BaGaGeH (P3m1): calculated and measured properties

Lattice constant c
- calculated, PBE: 5.231 Å
- calculated, r2SCAN: 5.247 Å
- calculated, HSE06: 5.233 Å
- calculated, PBEsol: 5.088 Å
- expt.: 5.189 Å (diffraction)

Lattice constant a
- calculated, r2SCAN: 4.327 Å
- calculated, HSE06: 4.335 Å
- calculated, PBEsol: 4.309 Å
- calculated, PBE: 4.374 Å
- expt.: 4.334 Å (diffraction)